DFT results

[DFT (PBEsol)] α-NiS (P63/mmc), -1% biaxial strain in the (0001) plane (remark: without LO-TO splitting): highest zone-center phonon frequency = 295 cm⁻¹ [experimental value: unstrained NiS (R3m): highest zone-centre phonon 370 cm⁻¹ (Raman)]
[DFT (PBE)] ordered Ge0.5Si0.5S2 (I-4, tetragonal), +3% uniaxial strain along [001] (remark: without LO-TO splitting): highest zone-center phonon frequency = 504 cm⁻¹
[GFN1-xTB (tight binding)] wurtzite InN (P63mc), -0.75% biaxial strain in the (11-20) plane (remark: without LO-TO splitting): highest zone-center phonon frequency = 436 cm⁻¹ [experimental value: InN (F-43m): highest zone-centre phonon 457 cm⁻¹ (film, Raman scattering)]
[WC] LaCu2In (Fm-3m), -3% uniaxial strain along [111] (remark: without LO-TO splitting): highest zone-center phonon frequency = 172 cm⁻¹
[DFT (PBE)] BaCd2P2 (P-3m1), +1.6% biaxial strain in the (0001) plane (remark: without LO-TO splitting): highest zone-center phonon frequency = 241 cm⁻¹ [experimental value: unstrained BaCd2P2 (P-3m1): highest zone-centre phonon 262 cm⁻¹ (powder, Raman)]
[PET-MAD-S 1.6 (machine-learned potential)] HfPtS2Te2 (Cm, monoclinic) (remark: without LO-TO splitting): highest zone-center phonon frequency = 367 cm⁻¹
[rigid-ion Morse (force field)] akimotoite (MgO3Si) (R-3, rhombohedral) (remark: without LO-TO splitting): highest zone-center phonon frequency = 919 cm⁻¹ [experimental value: highest zone-centre phonon 802 cm⁻¹ (powder, 293 K, Raman spectroscopy)]
[DFT (r2SCAN)] Mg2CdZnO4 (P4/mmm) (remark: without LO-TO splitting): highest zone-center phonon frequency = 572 cm⁻¹
[DFT (PBEsol)] HfS2, sheet (remark: without LO-TO splitting): highest zone-center phonon frequency = 324 cm⁻¹
[MACE-MPA-0+D3(BJ) (machine-learned potential)] ordered Hg0.5Zn0.5S (P63mc, hexagonal), +2.4% uniaxial strain along [11-20] (remark: without LO-TO splitting): highest zone-center phonon frequency = 324 cm⁻¹
[DFT (PBE)] WS2, sheet (remark: without LO-TO splitting): highest zone-center phonon frequency = 428 cm⁻¹
[GFN1-xTB (tight binding)] B6N5P (P-6m2, hexagonal) (remark: without LO-TO splitting): highest zone-center phonon frequency = 2027 cm⁻¹
[PET-OMat-S (machine-learned potential)] Cr3GaP (chromium gallium phosphide) (P-421m, tetragonal) (remark: without LO-TO splitting): highest zone-center phonon frequency = 470 cm⁻¹
[DFT (r2SCAN)] Al3As2P (Imm2, orthorhombic), +2% uniaxial strain along [010] (remark: without LO-TO splitting): highest zone-center phonon frequency = 412 cm⁻¹
[DFT (r2SCAN)] Ru-Al compound RuAl2 (I4/mmm, tetragonal), at 12 GPa (remark: without LO-TO splitting): highest zone-center phonon frequency = 486 cm⁻¹
[MACE-MPA-0 (machine-learned potential)] AlNbO4 (aluminum niobium oxide) (I41/a, tetragonal) (remark: without LO-TO splitting): highest zone-center phonon frequency = 747 cm⁻¹
[MACE-MPA-0 (machine-learned potential)] Ru-Ga compound Ru5Ga3 (Cmmm, orthorhombic) (remark: without LO-TO splitting): highest zone-center phonon frequency = 214 cm⁻¹
[PET-OMAD-S (machine-learned potential)] Bi2GeSeTe3 (Imm2, orthorhombic) (remark: without LO-TO splitting): highest zone-center phonon frequency = 165 cm⁻¹
[SevenNet-l3i5 (machine-learned potential)] GeHf2O8Si (I-4, tetragonal) (remark: without LO-TO splitting): highest zone-center phonon frequency = 813 cm⁻¹
[SevenNet-0 (machine-learned potential)] Sr2SnPbO6 (strontium tin lead oxide) (Pmm2, orthorhombic) (remark: without LO-TO splitting): highest zone-center phonon frequency = 662 cm⁻¹
[DFT (PBE)] BaPd2 (Fd-3m), on the lattice of CaPd2 (remark: without LO-TO splitting): highest zone-center phonon frequency = 256 cm⁻¹
[MACE-MPA-0 (machine-learned potential)] 211 MAX phase AlCNb2 (remark: without LO-TO splitting): highest zone-center phonon frequency = 537 cm⁻¹
[PET-OMat-S (machine-learned potential)] ScAlN2 (R-3m) (remark: without LO-TO splitting): highest zone-center phonon frequency = 667 cm⁻¹
[vdW-DF2] Cd3SeTe2 (P3m1, trigonal), -3.6% uniaxial strain along [0001] (remark: without LO-TO splitting): highest zone-center phonon frequency = 167 cm⁻¹